DFT results

When a sheet of ZnSnSe$_2$ [R3m, #160] (1 layer) is calculated with revPBE+D3(BJ) (remark: doubtful: it includes the strain energy of another functional's geometry), the energy of formation is -0.3 eV per atom.

When Pd2AuAgCu2Sn2 [Pm] is calculated with DFT (PBE), the energy of formation is -0.2 eV per atom.

When a sheet of GeSb$_2$Se$_4$ [R3m, #160] (1 layer) is calculated with r²SCAN+rVV10 (remark: doubtful: it includes the strain energy of another functional's geometry), the energy of formation is -0.2 eV per atom.

We ran DFT (PBEsol) on Hg$_3$SI [Pm$\bar{3}$m, #221] (remark: doubtful: it includes the strain energy of another functional's geometry) and found that its energy of formation is 0.0 eV per atom.

We ran SevenNet-l3i5 (machine-learned potential) on AgInSTe [R3m] and found that its energy of formation is -0.2 eV per atom.

When NbTaNa$_2$O$_6$ [R3, #146] is calculated with RPBE (remark: doubtful: it includes the strain energy of another functional's geometry), the energy of formation is -2.5 eV per atom.

We ran PET-OMAD-S (machine-learned potential) on Cd3SSeTe [Imm2] and found that its energy of formation is -0.5 eV per atom.

When a sheet of MoWTe$_4$ [Cm, #8] (1 layer) is calculated with r²SCAN+rVV10 (remark: doubtful: it includes the strain energy of another functional's geometry), the energy of formation is -0.1 eV per atom.

When Hf$_3$S$_5$Te [R3, #146] is calculated with SevenNet-l3i5 (machine-learned potential) (remark: doubtful: it includes the strain energy of another functional's geometry), the energy of formation is -1.4 eV per atom.

When ferroelectric TaLiO$_3$ [R3c, #161] is calculated with DFT (PBEsol) (remark: doubtful: it includes the strain energy of another functional's geometry), the energy of formation is -2.8 eV per atom. In experiments on it, the formation enthalpy is -1416 kJ/mol (rhombohedral, powder, 298 K, oxide melt solution calorimetry with thermochemical cycle).

When WMoGe2Si2 [C2/m] is calculated with DFT (PBEsol), the energy of formation is -0.3 eV per atom.

We ran SevenNet-0+D3(BJ) (machine-learned potential) on TiSiO4 [P2] and found that its energy of formation is -2.9 eV per atom.

When HfGe2Si3N8 [Cm] is calculated with DFT-LDA, the energy of formation is -1.1 eV per atom.

When cubic Ag2O [Pn-3m] is calculated with DFT-LDA (remark: doubtful: it includes the strain energy of another functional's geometry), the energy of formation is 0.0 eV per atom. Experimentally, it has a formation enthalpy of -0.1073 eV/atom (298.15 K).

We ran PET-MAD-S 1.6+D3(BJ) (machine-learned potential) on GaIn$_3$Se$_4$ [P1, #1] (remark: doubtful: it relaxed to a cell whose proportions differ from the given one's by over 8%) and found that its energy of formation is -0.6 eV per atom.

When Sc4Au4Sn3Ge [P-43m] is calculated with r2SCAN meta-GGA, the energy of formation is -0.8 eV per atom.

We ran DFT (PBEsol) on Hf2Nb4B3C2 [C2] and found that its energy of formation is -0.7 eV per atom.

When Al$_2$NbTi$_4$C$_3$ [R3m, #160] is calculated with DFT (PBEsol), the energy of formation is -0.8 eV per atom.

We ran DFT (PBEsol) on Ni$_2$Hf$_3$Si$_3$ [Cmcm, #63] and found that its energy of formation is -0.9 eV per atom.

We ran PET-MAD-S 1.6 (machine-learned potential) on TiHfCSi [Pmc2$_1$, #26] and found that its energy of formation is -0.4 eV per atom.

When Pd3PtAs8 [R-3] is calculated with r2SCAN meta-GGA, the energy of formation is -0.4 eV per atom.

We ran DFT (PBEsol) on MoWSi$_4$ [C2/m, #12] (remark: doubtful: it includes the strain energy of another functional's geometry) and found that its energy of formation is -0.5 eV per atom.

We ran DFT-LDA on AlIrMnTa [F$\bar{4}$3m, #216] and found that its energy of formation is -0.6 eV per atom.

We ran r²SCAN+SOC on Bi$_2$Th [P4/nmm, #129] (remark: doubtful: it includes the strain energy of another functional's geometry) and found that its energy of formation is -0.7 eV per atom.